Within DFT-PBEsol, ZnWO4 in #88 is found to have a crystal density of 7.986 g/cm^3, an avg. NN distance rNN of 1.857 angstrom, an a of 4.835 angstrom, a unit-cell edge length c of 11.14 angstrom and a mean Zn-site bond distance (CN = 8) of 2.279 angstrom. Experiment gives ZnWO4 (P2/c) a density of 7.87 g/cm³.

Within PBEsol+D3(BJ), α-Zn3P2 in #137 ((001) in-plane biaxial strain of -1%) is found to have a calculated E_gap of 0.3 eV. Experiment gives unstrained Zn3P2 (P42/nmc) a band gap of 1.5 eV (300 K, direct).

Within r²SCAN+D3(BJ), Zr2Sn3Se10 in #12 (under uniaxial strain of -1.6% in the [010] direction) is found to have a longest Zr–X distance (X = first-shell neighbor) of 2.788 angstrom and a mean transverse normal strain of 0.392 %.

Mg4PdZn2 in #166 was studied in PET-OMat-S (machine-learned potential) (remark: without LO-TO splitting), where its highest-frequency Γ mode without LO–TO splitting equals 258 1/cm.

TiS3 in #11 (+1.5% shear, axes [010] and [001]) was studied in DFT (LDA) (remark: doubtful: the gap is so narrow that the bands may be crossed or inverted), where its calculated E_gap equals 0.1 eV. Measurements on unstrained TiS3 (P21/m) find a band gap of 1.3 eV.

C10H10O2S2 in #15 ((010) in-plane biaxial strain of -1.5%) was studied in r²SCAN+D3(BJ) (remark: doubtful), where its direction-averaged hole mass mh (harmonic mean) equals 3.744 m_e.

PdAu5 in C2/m was studied in DFT-PBEsol, where its cell volume per atom equals 17 A^3/atom.

Within DFT-HSE06, simple hexagonal Si (initially P6/mmm) is found to have a calculated E_gap of 0.0 eV. As measured, Si (phase not stated) has a band gap of 1.1 eV (indirect, bulk).

GaCoF6 in #148 (at a pressure of 2.5 GPa) was studied in PET-OMat-S (machine-learned potential), where its cell volume per atom equals 11 A^3/atom.

Within mBEEF, Pb3Ti2O5F4 in #139 is found to have a calculated E_gap of 2.1 eV.

Within SCAN0, InGa4N5 in #8 (at a pressure of 6 GPa) is found to have a calculated E_gap of 3.3 eV. As measured, In0.20Ga0.80N (alloy, P63mc) has a band gap of 2.4 eV (film, 298 K, n-type, corrected for Fermi energy using interpolated electron mass, resonant Raman scattering).

CsCdCoH6 in #149 was studied in DFT-r2SCAN (remark: doubtful), where its average electron effective mass equals 1.16 m_e.

RbMnSb in #129 was studied in PET-OMat-S (machine-learned potential), where its cell volume per atom equals 33 A^3/atom. In experiments on RbMnSb (P4/nmm), the volume is 31.60 Å³/atom (diffraction).

Within DFT-PBEsol, BaCaTiSe4 in #11 is found to have a ΔEf of -1.6 eV per atom.

Within DFT-HSE06, YScGa2O6 in #147 is found to have a calculated min. direct gap of 4.636 eV.

Within WC, CuAlSiTe4 in I-4 is found to have a calculated E_gap of 1.2 eV.

Hf2TiSiO8 in #10 (at a pressure of 3 GPa) was studied in PET-MAD-S 1.6 (machine-learned potential), where its cell volume per atom equals 11 A^3/atom.

Within DFT-HSE06, RhAl2 in #139 (remark: doubtful: it includes the strain energy of another functional's geometry) is found to have a ΔEf of -1.0 eV per atom.

Within DFT-r2SCAN, RuCo6 in C2/m (remark: doubtful: it includes the strain energy of another functional's geometry) is found to have a ΔEf of 0.1 eV per atom.

Fe7Al in I4/mmm (+3.6% biaxial strain in the (001) plane) was studied in DFT (LDA), where its electronic density of states near the Fermi level (within about 0.2 eV) equals 1.064 states/eV per atom, its spin polarization P close to the Fermi level equals 35.53 %, its largest single-site spin moment (m_max) equals 2.200 μ_B, its E_MCA (positive: easy axis, negative: easy plane) equals -0.075 meV per atom, its MCA energy density (+ easy axis, − easy plane) equals -1.105 MJ/m³ and its atomic orbital magnetic moment (most magnetic element) equals 0.041 μ_B.

Within DFT-r2SCAN, Co2Cu4Al5In3 in #5 is found to have an electronic density of states near the Fermi level (within about 0.4 eV) of 0.338 states/eV per atom.

MgAl in #12 (constrained to the MgGa lattice) was studied in DFT-r2SCAN, where its electronic density of states near the Fermi level (within about 0.2 eV) equals 0.421 states/eV per atom.

Within SOGGA, Hf2MoSi2 in #12 (constrained to the Hf2FeSi2 lattice) is found to have an electronic density of states near the Fermi level (within about 0.2 eV) of 0.629 states/eV per atom.

Fe3Co4 in #146 was studied in EAM (force field), where its elastic constant C44 equals 40.85 GPa, its VRH Poisson's ratio equals 0.365, its speed of sound (longitudinal, polycrystalline) equals 4.994 km/s, its aggregate shear-wave velocity VS equals 2.303 km/s and its θD^el equals 344.3 K.

Mn3Ge in P63/mmc was studied in DFT-PBEsol, where its magnetization M equals 1.1 μB/atom. As measured, Mn3Ge (D0_22, I4/mmm) has a saturation moment per atom of 0.23 μB (298 K, composition Mn3.4Ge).

Within DFT-r2SCAN, U2Ni3Al in #194 (under uniaxial strain of +1.6% in the [11-20] direction) is found to have a magnetization M of 0.6 μB/atom.

Au6Sn5 in #15 (constrained to the Cu6Sn5 lattice) was studied in DFT-r2SCAN (remark: doubtful: this method may have relaxed the cell to another structure than the given one), where its electronic density of states near the Fermi level (within about 0.4 eV) equals 0.274 states/eV per atom.

Sr4PBiS in I4mm (at 3 GPa) was studied in DFT-HSE06, where its average electron effective mass equals 0.14 m_e.

SnBrI in Pnma (+1.5% biaxial strain in the (001) plane) was studied in r²SCAN+rVV10, where its calculated E_gap equals 2.6 eV.

Within PET-MAD-S 1.6 (machine-learned potential), ZnTa2O6 in #5 ((001) in-plane biaxial strain of -1.2%) is found to have a cell volume per atom of 12 A^3/atom. As measured, unstrained ZnTa2O6 (Pbcn) has a volume of 11.32 Å³/atom (diffraction).

Within DFT-r2SCAN, chalcopyrite CdGeAs2 in I-42d (-3.6% biaxial strain in the (100) plane, other dimensions held) is found to have an avg. NN distance rNN of 2.438 angstrom, a shortest bond length from Cd to its first coordination sphere of 2.587 angstrom and a longest Cd–X distance (X = first-shell neighbor) of 2.587 angstrom.

Within DFT (LDA), Zn3SSe2 in P3m1 is found to have a calculated min. direct gap of 1.410 eV.